Computed values

Ge$_{4}$Pd$_{3}$ [No. 166] | vdW-DF-cx | N(E) within ~0.4 eV of E$_{F}$: 0.384 states/eV per atom
(110)-oriented TaZn$_{4}$Zr$_{5}$ surface [No. 123], d$_{slab}$ = 7.1 Å | r2SCAN+D3(BJ) | N(E) within ~0.2 eV of E$_{F}$: 1.072 states/eV per atom
ordered FeSbSe$_{0.5}$S$_{0.5}$ [No. 2] | r2SCAN meta-GGA | E$_{form}$: -0.2 eV/atom
(10$\bar{1}$0)-oriented AlAuNiZr surface [No. 164], d$_{slab}$ = 7.4 Å | N12 (remark: doubtful: it includes the strain energy of another functional's geometry) | surface energy σ: 2.1 J m⁻²
SnS2, O substituting for S in a sheet, 1 in 24 | r2SCAN meta-GGA | energy of substitution: -1.5 eV
(110)-oriented CaLa$_{2}$Mg surface [No. 123], d$_{slab}$ = 14.1 Å | DFT (PBEsol) | electron work function: 2.9 eV
Hf$_{2}$RhTi$_{3}$ [No. 166], neutral antisite Hf on the Rh sublattice, cell size N$_{atoms}$ = 24 | DFT (PBEsol) | N(E) within ~0.4 eV of E$_{F}$: 1.223 states/eV per atom
Sr2PdAg [P4/mmm] | DFT (PBEsol) | N(E) within ~0.4 eV of E$_{F}$: 0.480 states/eV per atom
Mn$_{4}$NbTi [No. 164] | r2SCAN meta-GGA (remark: doubtful: the cells may be in different spin or electronic states, so their differences needn't come from the stated change) | crystallographic density D$_{x}$: 7.892 g cm⁻³ | average nearest-neighbor distance: 2.469 Å | a-axis length: 4.743 Å | lattice constant c: 7.788 Å
Lu$_{2}$O$_{7}$Si$_{2}$ [No. 12], Ru-for-Si substitution, site fraction 1/6 | r2SCAN+D3(BJ) (remark: doubtful) | calculated widest DOS gap near the Fermi level E$_{F}$: 2.062 eV [measured: undoped Lu2O7Si2 (C2/m): optical gap 7.15 eV (10 K, exciton peak in synchrotron VUV luminescence excitation)]
CN$_{2}$NbZr$_{2}$ [No. 139], neutral vacant Zr site, cell size N$_{atoms}$ = 30 | r2SCAN meta-GGA | mean radial shift ⟨Δr⟩ of the defect's first neighbours (negative if inward): 0.108 Å | maximum atomic displacement in the host lattice: 0.162 Å
(100)-oriented BrCl$_{5}$Rb$_{2}$Ru surface [No. 107], d$_{slab}$ = 14.1 Å | DFT (PBEsol) | surface energy σ: 0.1 J m⁻²
Pb$_{7}$S$_{4}$Se$_{3}$ [No. 8], Au-for-Pb substitution (site 7 of 7), site fraction 1/21 | DFT (PBEsol) | energy of substitution: 2.1 eV
(100)-oriented Al$_{9}$Nb$_{2}$Ta surface [No. 12], d$_{slab}$ = 12.8 Å | DFT (PBEsol) | N(E) within ~0.2 eV of E$_{F}$: 0.630 states/eV per atom
Fe$_{5}$Hf$_{6}$Ni [No. 71] | DFT (PBEsol) | cell volume per atom: 15 Å3/atom
ordered Ga$_{0.625}$Al$_{0.375}$Sb [No. 8], Sn-for-Sb substitution (site 2 of 8), site fraction 1/24 | DFT-LDA | calculated energy separation between the highest filled and lowest empty states: 0.000 eV